Simulation summary

| Compound | Symmetry | Case | Method | Remark | Result | experimental value |
|---|---|---|---|---|---|---|
| PtNi3Ge2Si2 | Pm | +1.2% equibiaxial strain in (100) | PET-OMat-S (machine-learned potential) | - | average volume per atom 13.9 Å³/atom | - |
| PdAuBi8 | C222 | -3% equibiaxial strain in (100) | r2SCAN | - | electronic DOS in a window of about ±0.2 eV centered on the Fermi energy 0.563 states/eV per atom; total energy per atom referenced to zero strain 14.13 meV/atom; mean in-plane normal stress in the tension-positive convention -2.513 GPa | - |
| Fe3NiSi8 | Pmmm | - | MACE-MPA-0 (machine-learned potential) | - | Voigt–Reuss–Hill shear modulus 31.16 GPa; isotropic Young's modulus in the Voigt–Reuss–Hill (VRH) scheme 87.50 GPa | - |
| ordered Na0.5K0.5Cl | P4/mmm | - | PBE | - | average volume per atom 28.3 Å³/atom | - |
| Pb3P2As4I4 | P3m1 | - | AM05 | doubtful: the average over energy may be far from the value at the Fermi level itself, and can even change the other way | electronic DOS in a window of about ±0.4 eV centered on the Fermi energy 0.610 states/eV per atom | - |
| NaBiTi2O6 | R3 | - | PBE | - | minimum optical phonon frequency ω_min at the Γ point (imaginary modes negative) 94.72 cm-1; one-third of the trace of the high-frequency dielectric tensor 6.431; n_avg (long-wavelength limit, mean over directions) 2.536; birefringence (ne − no) -0.260 | NaBiTi2O6 (alloy, R3c): refractive index 2.321 (film, transmission fringes) |
| CdBeF4 | Cmmm | - | PET-MAD-S 1.6 (machine-learned potential) | - | formation energy per atom -2.76 eV atom⁻¹ | - |
| ScNiSb | F-43m | on the lattice of ScPtSb | PBE | - | avg. NN distance rNN 2.768 angstrom; average distance from the Ni site to its 8 nearest neighbors 2.768 angstrom | - |
| calcite-type MgCO3 | - | [11-20] axis strained uniaxially by +2.4% | PBE+D3 | - | computed bandgap 4.96 eV | - |
| Cs4Cu6Te5 | P31m | +2.4% biaxial strain in the (11-20) plane, other dimensions held | PBE | - | electron band mass 0.49 m_e | - |
| InBSb2 | R3m | - | PET-OMAD-S (machine-learned potential) | - | elastic constant C44 25.35 GPa | - |
| Li2NbSe2 | P-4m2 | +2.4% biaxial strain in the (001) plane | BLYP | - | computed bandgap 0.00 eV | - |
| BaTiO2S | Pm | uniaxial strain ∥ [010]: -2.4%, transverse dimensions constant | LDA | - | computed bandgap 1.56 eV | - |
| ordered GeS0.5Se0.5 | Pmn21 | - | LDA | - | bulk modulus B 43 GPa | - |
| Tl3BiF6 | Fm-3m | - | PBEsol | doubtful: it includes the strain energy of another functional's geometry | formation energy per atom -1.90 eV atom⁻¹ | - |
| NiTa2O6 | P-1 | +1% equibiaxial strain in (001) | PBEsol | - | maximum site-projected spin moment 1.515 Bohr magnetons; total energy per atom referenced to zero strain 1.296 meV/atom; mean in-plane normal stress in the tension-positive convention 1.696 GPa | unstrained NiTa2O6 (P42/mnm): ordered moment 1.6 μB (for Ni, 1.5 K, neutron powder diffraction) |